First-principles data

compound  symmetry  functional  volume [Å³ per atom]  lab value
dihafnium silicide (Hf₂Si)  I4/mcm  DFT-r2SCAN  19  -
caesium aluminate (CsAlO₂)  Fd3̄m  DFT-r2SCAN  17  volume 16.60 Å³/atom (diffraction)
Y₅Ge₃  P6₃/mcm  DFT-r2SCAN  25  -
ZrGeO4  I41/a  PBE0  10  volume 10.41 Å³/atom (diffraction)